First-principles data

In experiments on Ni2SiO4 (Fd-3m), the volume is 9.30 Å³/atom (296 K, diffraction). When Ni2SiO4 (space group Fd-3m) is calculated with r²SCANh, the mean atomic volume is 9.2 Å^3/atom.
As measured, PdCu3 (Pm-3m) has a volume of 12.56 Å³/atom (diffraction). When L12 PdCu3 (space group Pm-3m) is calculated with HSE06, the mean atomic volume is 12.8 Å^3/atom.
Experimentally, NiSe2 (Pa-3) has a volume of 17.67 Å³/atom (diffraction). When pyrite-type NiSe2 (space group Pa-3) is calculated with vdW-DF3-opt2, the mean atomic volume is 17.1 Å^3/atom.
As measured, AlOCl (Pmmn) has a volume of 16.71 Å³/atom (diffraction). When AlOCl (space group Pmmn) is calculated with r²SCAN+rVV10, the mean atomic volume is 14.7 Å^3/atom.
Measurements on Mo3Ga (Pm-3n) find a volume of 15.05 Å³/atom (2 K, diffraction). When A15 Mo<sub>3</sub>Ga (space group Pm-3n, cubic) is calculated with HSE06+D3, the mean atomic volume is 14.3 Å^3/atom.
Measurements on BeCl2 (Ibam) find a volume of 22.58 Å³/atom (diffraction). We ran LDA on alpha-BeCl<sub>2</sub> (space group Ibam, orthorhombic) and found that its mean atomic volume is 20.2 Å^3/atom.
When KBaB5O9 (P21/c) is measured, the volume is 12.29 Å³/atom (296 K, diffraction). When monoclinic KBaB<sub>5</sub>O<sub>9</sub> (space group P2<sub>1</sub>/c, monoclinic) is calculated with BLYP, the mean atomic volume is 13.4 Å^3/atom.
Measurements on CeWO4Cl (Pc) find a volume of 15.78 Å³/atom (298 K, diffraction). When monoclinic CeWO<sub>4</sub>Cl (space group Pc, monoclinic) is calculated with HSE06, the mean atomic volume is 16.0 Å^3/atom.
In experiments on Cr7C3 (Pnma), the volume is 9.63 Å³/atom (diffraction). We ran r2SCAN on orthorhombic Cr<sub>7</sub>C<sub>3</sub> (space group Pnma, orthorhombic) and found that its mean atomic volume is 9.3 Å^3/atom.
In experiments on CsF (Fm-3m), the volume is 27.11 Å³/atom (diffraction). When rock-salt CsF (space group Fm-3m, cubic) is calculated with r2SCAN, the mean atomic volume is 27.2 Å^3/atom.
In the lab, RbCl (Fm-3m) shows a volume of 35.63 Å³/atom (diffraction). We ran vdW-DF2 on rock-salt RbCl and found that its mean atomic volume is 37.2 Å^3/atom.
Experiment gives CsBi3Se5 (Pnma) a volume of 32.86 Å³/atom (293 K, diffraction). We ran vdW-DF-cx on orthorhombic CsBi<sub>3</sub>Se<sub>5</sub> (space group Pnma, orthorhombic) and found that its mean atomic volume is 32.1 Å^3/atom.
When trigonal ZrSeS (space group P3m1, trigonal) is calculated with HSE06, the mean atomic volume is 27.4 Å^3/atom.
In experiments on NbSi2 (P6222), the volume is 14.60 Å³/atom (diffraction). When C40 NbSi<sub>2</sub> (space group P6<sub>2</sub>22, hexagonal) is calculated with vdW-DF2, the mean atomic volume is 15.7 Å^3/atom.
In experiments on HgSb4S8 (C2/c), the volume is 24.06 Å³/atom (diffraction). We ran RPBE on monoclinic HgSb<sub>4</sub>S<sub>8</sub> (space group C2/c, monoclinic) (remark: it relaxed far from the starting structure) and found that its mean atomic volume is 41.1 Å^3/atom.
Experiment gives Au (Fm-3m) a volume of 16.96 Å³/atom (diffraction). We ran r²SCAN+rVV10 on face-centered cubic Au and found that its mean atomic volume is 17.2 Å^3/atom.
As measured, BaCrO4 (Pnma) has a volume of 15.38 Å³/atom (diffraction). When BaCrO4 (space group Pnma) is calculated with r2SCAN, the mean atomic volume is 15.4 Å^3/atom.
Experimentally, HgF (I4/mmm) has a volume of 18.25 Å³/atom (diffraction). We ran HSE06 on HgF (space group I4/mmm) and found that its mean atomic volume is 20.0 Å^3/atom.
Experimentally, NiCl2 (R-3m) has a volume of 20.31 Å³/atom (diffraction). We ran optB88-vdW on CdCl2-type NiCl<sub>2</sub> (space group R-3m, rhombohedral) and found that its mean atomic volume is 19.8 Å^3/atom.
In the lab, CsSmGeSe4 (P212121) shows a volume of 31.04 Å³/atom (298 K, diffraction). We ran r²SCAN+D4 on CsSmGeSe4 (space group P212121) and found that its mean atomic volume is 31.5 Å^3/atom.
As measured, CuB2O4 (I-42d) has a volume of 8.90 Å³/atom (diffraction). We ran revPBE+D3 on santarosaite (copper metaborate) and found that its mean atomic volume is 9.0 Å^3/atom.
When TiNiSb (F-43m) is measured, the volume is 16.87 Å³/atom (diffraction). When TiNiSb (space group F-43m) is calculated with optB86b-vdW, the mean atomic volume is 17.2 Å^3/atom.
When TiS3 (P21/m) is measured, the volume is 18.12 Å³/atom (293 K, diffraction). When monoclinic TiS<sub>3</sub> (space group P2<sub>1</sub>/m, monoclinic) is calculated with SCAN, the mean atomic volume is 19.1 Å^3/atom.
In experiments on CsErZnSe3 (Cmcm), the volume is 29.45 Å³/atom (153 K, diffraction). We ran RPBE on orthorhombic CsErZnSe<sub>3</sub> (space group Cmcm, orthorhombic) and found that its mean atomic volume is 32.8 Å^3/atom.